Computed values

Task: estimate the r2SCAN result for rhombohedral CsNbO3 (cesium niobium oxide) (space group R3m).
Answer: cell volume per atom 15.4 Å³ per atom
Experimentally, CsNbO3 (P21/c) has a volume of 18.67 Å³/atom (diffraction).

Q: What does LDA give for monoclinic KNaIn2Br4 (potassium sodium indium bromide) (space group P2/m)?
A: The cell volume per atom is 30.9 Å³ per atom.

Task: estimate the HSE06 result for triclinic ZnInGaTeS3 (space group P1).
Answer: cell volume per atom 25.2 Å³ per atom

Task: estimate the PBEsol result for monoclinic Ni-Al compound NiAl3 (space group C2/m) (+2% [100] uniaxial strain).
Answer: cell volume per atom 14.0 Å³ per atom

Q: What does PBEsol give for trigonal CuScSe2 (copper scandium selenide) (space group P3m1) (remark: doubtful: it relaxed to a cell whose proportions differ from the given one's by over 8%)?
A: The cell volume per atom is 22.8 Å³ per atom.

Task: estimate the PET-OMat-S (machine-learned potential) result for hexagonal TiMoSi (titanium molybdenum silicide) (space group P-62m).
Answer: cell volume per atom 15.2 Å³ per atom

Task: estimate the HSE06 result for La3AlC (space group Pm-3m).
Answer: cell volume per atom 28.5 Å³ per atom

Task: estimate the PBEsol result for monoclinic HgGa2Se2Te2 (space group C2).
Answer: cell volume per atom 28.4 Å³ per atom

Task: estimate the revTPSS result for trigonal ordered Sn0.5Ge0.5 (space group P3m1) (under biaxial strain of +1.5% in the (11-20) plane).
Answer: cell volume per atom 29.5 Å³ per atom

Q: What does HSE06 give for orthorhombic SrAgSi3 (strontium silver silicide) (space group Fmm2)?
A: The cell volume per atom is 19.7 Å³ per atom.

Task: estimate the r2SCAN result for trigonal SrMg5P4 (strontium magnesium phosphide) (space group P-3m1).
Answer: cell volume per atom 21.2 Å³ per atom

Q: What does LDA give for hexagonal NaBeAs (sodium beryllium arsenide) (space group P6_3/mmc)?
A: The cell volume per atom is 17.7 Å³ per atom.
As measured, NaBeAs (P63/mmc) has a volume of 18.85 Å³/atom (diffraction).